formula; symmetry; system; method; remark; result; experiment
KSnP; P63mc; -; r²SCAN; -; "calculated largest eigenvalue gap in the neighborhood of the Fermi level 1.194 eV; calculated electronic gap between occupied and empty levels 1.194 eV"; -
ordered Ga₀.₇₅Al₀.₂₅As; P3m1; neutral point defect V_Ga (site 3 of 3), 32-atom supercell; PBEsol; -; "calculated largest eigenvalue gap in the neighborhood of the Fermi level 0.438 eV; calculated electronic gap between occupied and empty levels 0.000 eV"; Ga0.75Al0.25As (alloy, F-43m): band gap 1.81 eV (film, 300 K, direct, reflectivity)
Hg₂CdS₃; P3m1; neutral point defect V_Hg (site 1 of 2), 24-atom supercell; r²SCAN+rVV10; doubtful: the moment doesn't fit the electron count, so bands are partly filled on this k-mesh; "calculated largest eigenvalue gap in the neighborhood of the Fermi level 0.569 eV; calculated electronic gap between occupied and empty levels 0.000 eV"; -
AlGa₂In₃P₆; P3m1; -; r²SCAN; -; "calculated largest eigenvalue gap in the neighborhood of the Fermi level 1.169 eV; calculated electronic gap between occupied and empty levels 1.169 eV"; -
α-quartz GeO2; P3121; neutral Ge vacancy, 27-atom cell; PBEsol; -; "calculated largest eigenvalue gap in the neighborhood of the Fermi level 1.662 eV; calculated electronic gap between occupied and empty levels 0.345 eV"; undoped GeO2 (hexagonal, quartz type, P3121): band gap 6.6 eV
wurtzite GaN; P63mc; Al substituting for Ga, 1 in 18; HSE06@PBE; -; "calculated largest eigenvalue gap in the neighborhood of the Fermi level 3.325 eV; calculated electronic gap between occupied and empty levels 3.325 eV"; undoped GaN (hexagonal, P63mc): band gap 3.4 eV
Cd2SSe; P-4m2; neutral S-on-Se antisite, 32-atom cell; r²SCAN; -; "calculated largest eigenvalue gap in the neighborhood of the Fermi level 1.248 eV; calculated electronic gap between occupied and empty levels 1.248 eV"; -
HfZrGe2O8; I-4; neutral O vacancy (site 1 of 2), 24-atom cell; HSE06@PBE; -; "calculated largest eigenvalue gap in the neighborhood of the Fermi level 3.910 eV; calculated electronic gap between occupied and empty levels 3.910 eV"; -
TiSi₃C₄; R3m; neutral point defect Hᵢ, 32-atom supercell; PBE0; -; "calculated largest eigenvalue gap in the neighborhood of the Fermi level 1.325 eV; calculated electronic gap between occupied and empty levels 0.000 eV; total magnetization of the cell 1 Bohr magnetons; largest on-site spin moment 0.225 Bohr magnetons"; -
CdPbI₄; P3m1; neutral point defect Cd_Pb, 24-atom supercell; PBE0; -; "calculated largest eigenvalue gap in the neighborhood of the Fermi level 3.470 eV; calculated electronic gap between occupied and empty levels 3.470 eV"; -
SnGeO4; Cmmm; -; HSE06@PBE; -; "calculated largest eigenvalue gap in the neighborhood of the Fermi level 2.352 eV; calculated electronic gap between occupied and empty levels 2.352 eV"; -
Ga₂BAs₃; P3m1; -; PBE0; -; "calculated largest eigenvalue gap in the neighborhood of the Fermi level 1.554 eV; calculated electronic gap between occupied and empty levels 1.554 eV"; -
CuAu-I-type GaSb₀.₅As₀.₅; -; point defect Al_Ga, on 1 of 16 sublattice sites; r²SCAN; -; "calculated largest eigenvalue gap in the neighborhood of the Fermi level 0.326 eV; calculated electronic gap between occupied and empty levels 0.326 eV"; undoped GaSb0.5As0.5 (alloy, F-43m): band gap 0.81 eV
GeSi₂N₄; P2₁/m; neutral point defect V_N (site 2 of 4), 28-atom supercell; LDA; -; "calculated largest eigenvalue gap in the neighborhood of the Fermi level 1.238 eV; calculated electronic gap between occupied and empty levels 0.000 eV"; -
GaTiCl₆; -; 2D sheet; HSE06; doubtful; calculated largest eigenvalue gap in the neighborhood of the Fermi level 2.202 eV; -
B3 zinc monoxide; -; neutral point defect V_O, 32-atom supercell; PBE; -; "calculated largest eigenvalue gap in the neighborhood of the Fermi level 1.736 eV; calculated electronic gap between occupied and empty levels 1.736 eV"; undoped ZnO (zinc blende, F-43m): band gap 3.27 eV
ordered W₀.₅Mo₀.₅Se₀.₅Te₁.₅; P3m1; point defect S_Se, on 1 of 4 sublattice sites; HSE06@PBE; -; "calculated largest eigenvalue gap in the neighborhood of the Fermi level 0.969 eV; calculated electronic gap between occupied and empty levels 0.969 eV"; -
lithium nitrate; R-3c; neutral point defect V_N, 40-atom supercell; PBEsol; -; "calculated largest eigenvalue gap in the neighborhood of the Fermi level 1.065 eV; calculated electronic gap between occupied and empty levels 1.059 eV"; -
ordered Zr₀.₅Ti₀.₅O₂; Pc; -; PBE0; -; "calculated largest eigenvalue gap in the neighborhood of the Fermi level 5.333 eV; calculated electronic gap between occupied and empty levels 5.333 eV"; Zr0.5Ti0.5O2 (alloy, Pbcn): band gap 3.65 eV (diffuse reflectance at room temperature)
CuAu-ordered Al₀.₅Ga₀.₅N; P-4m2; -; B3LYP; -; "calculated largest eigenvalue gap in the neighborhood of the Fermi level 4.654 eV; calculated electronic gap between occupied and empty levels 4.654 eV"; -
CaCdF4; R-3m; neutral Cd-on-Ca antisite, 24-atom cell; HSE06@PBE; -; "calculated largest eigenvalue gap in the neighborhood of the Fermi level 6.048 eV; calculated electronic gap between occupied and empty levels 6.048 eV"; -
AlGa₄YN₆; P3m1; point defect C_N (site 6 of 6), 16.7% C-doped; PW91; doubtful; calculated largest eigenvalue gap in the neighborhood of the Fermi level 0.615 eV; -
ordered Ge₁.₅Si₁.₅N₄; P-6; -; PBE+D3(BJ); -; "calculated largest eigenvalue gap in the neighborhood of the Fermi level 3.279 eV; calculated electronic gap between occupied and empty levels 3.279 eV"; -
SiGe₅C₆; P31m; point defect Al_Ge (site 2 of 3), 6.67% Al-doped; PBEsol; -; "calculated largest eigenvalue gap in the neighborhood of the Fermi level 0.305 eV; calculated electronic gap between occupied and empty levels 0.000 eV"; -
ordered In₀.₅Ga₀.₅N; P-4m2; point defect Al_Ga, on 1 of 8 sublattice sites; PBEsol; -; "calculated largest eigenvalue gap in the neighborhood of the Fermi level 0.404 eV; calculated electronic gap between occupied and empty levels 0.404 eV"; In0.5Ga0.5N (alloy, wurtzite, P63mc): band gap 1.75 eV (film, 295 K, optical absorption)
AlCo₂O₄; Imma; point defect Zn_Co (4-fold site), on 1 of 8 sublattice sites; HSEsol; -; "calculated largest eigenvalue gap in the neighborhood of the Fermi level 2.973 eV; calculated electronic gap between occupied and empty levels 2.973 eV; total magnetization of the cell 3 Bohr magnetons; largest on-site spin moment 2.668 Bohr magnetons"; -
ordered Ge₀.₁₈₇₅Si₀.₈₁₂₅; R3m; -; HSE06@PBE; -; "calculated largest eigenvalue gap in the neighborhood of the Fermi level 0.917 eV; calculated electronic gap between occupied and empty levels 0.917 eV"; -
ordered W₀.₅Mo₀.₅O₃; P4cc; point defect Nb_Mo, on 1 of 4 sublattice sites; r²SCAN+SOC; -; "calculated largest eigenvalue gap in the neighborhood of the Fermi level 0.538 eV; calculated electronic gap between occupied and empty levels 0.000 eV"; -
GeBi₂Sb₂Te₇; P3m1; point defect Zr_Bi (site 1 of 2), 16.7% Zr-doped; rev-vdW-DF2; -; "calculated largest eigenvalue gap in the neighborhood of the Fermi level 0.343 eV; calculated electronic gap between occupied and empty levels 0.000 eV"; -
Al₄Ga₂PAs₅; Cm; -; HSE06@PBE; -; "calculated largest eigenvalue gap in the neighborhood of the Fermi level 1.920 eV; calculated electronic gap between occupied and empty levels 1.920 eV"; -
rhombohedral tetraaluminium tricarbide; -; neutral point defect V_Al (site 2 of 2), 28-atom supercell; PBEsol; -; "calculated largest eigenvalue gap in the neighborhood of the Fermi level 1.645 eV; calculated electronic gap between occupied and empty levels 0.000 eV"; undoped Al4C3 (R-3m): band gap 2.3 eV (single crystal, optical absorption)
Cd₂PI; P3m1; -; HSEsol; -; "calculated largest eigenvalue gap in the neighborhood of the Fermi level 0.833 eV; calculated electronic gap between occupied and empty levels 0.833 eV"; -